Simulation summary

formula; symmetry; system; functional; remark; result; observed
TiNb8; #139; molybdenum dopant on a niobium site (Mo_Nb) (next to 6 Nb and 2 Ti), 1 in 24; HSE06; -; substitutional energy -0.3 eV; -
ZnPbSe2; #123; -; optB88-vdW; -; DOS near E_F (about ±0.4 eV) 0.240 states/eV per atom; -
strontium selenite(100) surface; #11; 16.9 Å film; r2SCAN+D3(BJ); -; theoretical energy gap 4.3 eV; -
NiCu2Zn3; P-3m1; -; PET-OMat-S (machine-learned potential); -; lowest Γ-point phonon frequency excluding acoustic modes (imaginary reported as negative) 56.07 cm-1; -
Y6Ge2Se3S; #2; neutral yttrium vacancy (V_Y) (next to 1 Ge, 2 S and 3 Se), 36-atom cell; vdW-DF-C09; -; DOS near E_F (about ±0.4 eV) 0.243 states/eV per atom; -
rubidium copper trichloride; #139; neutral chlorine-on-copper antisite (Cl_Cu) (4-fold site), 30-atom cell; r2SCAN+D3(BJ)-ATM; -; "net μ_spin per cell 0.000 μB; maximum local spin moment 0.373 μB"; -
Pt3Ag4; #146; magnesium dopant on a silver site (Mg_Ag) (site 1 of 2), 1 in 16; r2SCAN+SOC; -; DOS near E_F (about ±0.4 eV) 0.544 states/eV per atom; -
ceria (CeO2); -; lutetium dopant on a cerium site (Lu_Ce), 1 in 16; HSE06; -; "theoretical largest energy gap near the Fermi level 3.439 eV; theoretical energy separation between the highest filled and lowest empty states 0.000 eV"; undoped CeO2 (fluorite, Fm-3m): band gap = 3.2 eV (single crystal, UV-visible absorption)
tausonite (strontium titanate); -; -; DD-r2SCANH; -; theoretical energy gap 3.6 eV; band gap = 3.2 eV (powder, photoelectrochemical photocurrent spectrum)
δ-strontium metasilicate; -; barium dopant on a strontium site (Ba_Sr) (site 3 of 3), 1 in 6; r²SCAN; -; "unit-cell parameter a 6.939 Å; b 6.941 Å; unit cell dimension c 9.782 Å; average distance from the impurity site to the 6 nearest atoms 2.787 Å; lattice volume change on a per-atom basis 0.953 %"; -
Mn5Fe2(001) surface; #15; 6.2 Å film; PBEsol; doubtful; γ_surf 3.7 J m-2; -
TlAsS2; #2; 2D sheet, 2 layers; HSE06; -; CBM depth below vacuum 3.3 eV; -
Pd2NiGe4; C2/m; -; r²SCAN; -; "unit-cell parameter a 6.672 Å; b 3.866 Å; unit cell dimension c 9.178 Å; mass density 8.126 g/cm3; average nearest-neighbor distance ⟨d_NN⟩ 2.481 Å; mean nearest-neighbour (NN) distance of germanium for a coordination number of 6 2.585 Å"; -
MgCd2Zn4S7; Cm; neutral Cd vacancy (site 1 of 2), 28-atom cell; r²SCAN; doubtful: the moment doesn't fit the electron count, so bands are partly filled on this k-mesh; "net μ_spin per cell 1.884 μB; maximum local spin moment 0.334 μB"; -
α-titanium(III) oxide; -; rhenium dopant on a titanium site (Re_Ti), 1 in 16; PBEsol; -; substitutional energy 4.9 eV; -
Ag2GaAl4; #166; -; MS-PBEl; doubtful: it includes the strain energy of another functional's geometry; formation energy per atom -0.1 eV/atom; -
CaScTiPt2; I-4m2; -; HSE06; -; DOS near E_F (about ±0.2 eV) 0.660 states/eV per atom; -
sodium bismuthide(10-11) surface; #165; 10.3 Å film; HSE06; -; VBM depth below vacuum 3.5 eV; -
Ti6Al2C; -; thin (111)-oriented layer, about 14 Å thick (on the ordered crystal's own axes); PBEsol; -; magnetic moment per atom 0.0 μB per atom; -
ScBiSe3; P21/m; (010) surface, 3.9 Å film; PET-OMAD-S (machine-learned potential); -; γ_surf 0.4 J m-2; -
LaFeSn3(100) surface; #107; 4.7 Å film; PBEsol; -; "DOS near E_F (about ±0.2 eV) 0.840 states/eV per atom; degree of spin polarisation around E_F -60.06 %; maximum local spin moment 2.470 μB"; -
Al7P2As3Sb2; #160; -; r2SCAN+rVV10; -; "theoretical largest energy gap near the Fermi level 0.560 eV; theoretical energy separation between the highest filled and lowest empty states 0.560 eV"; -
BiAlTe3(010) surface; #11; 12.4 Å film; r²SCAN; -; theoretical direct gap E_g,dir 1.285 eV; -
NbPt2Pd6; C2/m; (001) surface, 11.8 Å film; r2SCAN+D3(BJ); -; vacuum work function 5.0 eV; -
Hg3SeTe2; #156; neutral mercury-on-selenium antisite (Hg_Se) (site 2 of 2), 36-atom cell; r²SCAN; -; theoretical energy separation between the highest filled and lowest empty states 0.000 eV; -
Mg3Ir2Cu; Cmmm; -; LDA; -; DOS near E_F (about ±0.2 eV) 0.231 states/eV per atom; -
Be12Fe; #139; platinum dopant on an iron site (Pt_Fe), 1 in 4; PBEsol; -; substitutional energy -0.9 eV; -
Pd2Ni3GeSi3; #38; neutral nickel vacancy (V_Ni) (site 2 of 2), 36-atom cell, from the pure elements; r²SCAN; -; defect formation enthalpy ΔH_f 1.2 eV; -
BiRu3O6; #146; neutral oxygen vacancy (V_O) (4-fold site), 30-atom cell; r2SCAN+D3(BJ); -; DOS near E_F (about ±0.4 eV) 0.617 states/eV per atom; -
SrAgZn2In; #5; palladium dopant on a silver site (Pd_Ag), 1 in 5; HSE06; -; DOS near E_F (about ±0.4 eV) 0.450 states/eV per atom; -
Hf4TiC2N3; #71; -; TM; doubtful: it includes the strain energy of another functional's geometry; formation energy per atom -1.6 eV/atom; -
Zr2TiN2; C2/m; neutral N vacancy (next to 2 Ti and 4 Zr), 30-atom cell, from the pure elements; PBEsol; -; defect formation enthalpy ΔH_f 4.3 eV; -